Simulation summary

Ge1 N2 O1 Si1 [Cm], biaxial ε$_∥$ = -1.5%, (001) plane; GW (G0W0@PBE); calculated band gap E$_g$ 5.91 eV
Ge3 Si1 [P$\bar{4}$m2], +2% axial strain in the [001] direction; Tersoff (force field) (remark: without LO-TO splitting); top zone-centre optical mode 422 cm-1
B1 Co2 Ta4 [Fd$\bar{3}$m]; DFT-PBE; ΔE$_f$ -0.28 eV atom⁻¹
Mo1 O12 W3 [P4mm], biaxial ε$_∥$ = +2%, (001) plane; DFT-PBEsol (remark: doubtful); E(ε) − E(0) 15.34 meV/atom
Ge1 Ta1 [F$\bar{4}$3m]; DFT-PBE; mean density of states in a window of roughly ±0.2 eV centred on E$_F$ 0.796 states/eV per atom; mean magnitude of the group velocity on the Fermi surface 3.912 10⁵ m/s
BPO4 [P1]; HSE06@PBE; calculated band gap E$_g$ 7.66 eV
CoAg [Cmmm]; PET-OMat-S (machine-learned potential); volume per atom 14.7 Å³ per atom
Ge1 Pd6 Si2 [P$\bar{6}$2m], biaxial ε$_∥$ = +2%, (0001) plane; DFT (r2SCAN) (remark: doubtful); E(ε) − E(0) 2.483 meV/atom
Ge1 O8 Ti2 Zr1 [I$\bar{4}$m2]; DFT-PBE; electron band mass 1.02 m0
O4 Si1 Zr1 [Amm2]; DFT (LDA) (remark: doubtful); Zr-site bond length averaged over the 4 nearest neighbours 1.919 angstrom
Cd4 S3 Se1 [P3m1], biaxial ε$_∥$ = -1.5%, (0001) plane; optB88-vdW; harmonic average of the effective mass of holes over crystal directions 0.286 m0
Nb2 O5 [I4/mmm]; PET-MAD-S 1.6 (machine-learned potential); volume per atom 18.8 Å³ per atom; vs expt.: Nb2 O5 (C2/c): volume 11.91 Å³/atom (diffraction)
Mo1 S4 Se4 W3 [P3m1]; GLLB-SC; harmonic average of the effective mass of holes over crystal directions 0.786 m0
Th2SbN2 [I4/mmm], -3% biaxial strain in the (001) plane; r2SCAN+SOC; mean density of states in a window of roughly ±0.2 eV centred on E$_F$ 0.177 states/eV per atom; E(ε) − E(0) 26.15 meV/atom; average in-plane stress (tensile positive) -6.355 GPa
SnSrHf2O6 [P4/mmm], at 3 GPa; TPSS; volume per atom 13.8 Å³ per atom
Cd1 Hg4 S4 Te1 [R3m]; DFT-PBE; ΔE$_f$ -0.21 eV atom⁻¹